First-principles data

We ran r2SCAN on Mn2 O6 Ti1 Zn1 in R3, #146 (-0.75% biaxial strain parallel to (0001)) and found that its largest spin moment on one atom is 4.129 μB, its energy relative to the unstrained cell is 1.370 meV/atom and its mean in-plane stress, positive in tension is -2.891 GPa.
We ran rev-vdW-DF2 on N (nitrogen) in P63/mmc, #194 and found that its energy relative to the R-3c structure is 7.70 meV/atom.
We ran rigid-ion Morse (force field) on SiO2 in P21/c (remark: doubtful) and found that its volume is 12.9 Å³ per atom. In experiments on SiO2 (P3221), the volume is 12.56 Å³/atom (diffraction).
We ran LDA on AuCl3 (gold(III) chloride) in P21/c, #14 (pressurized to 8 GPa) and found that its electron effective mass is 1.58 electron masses.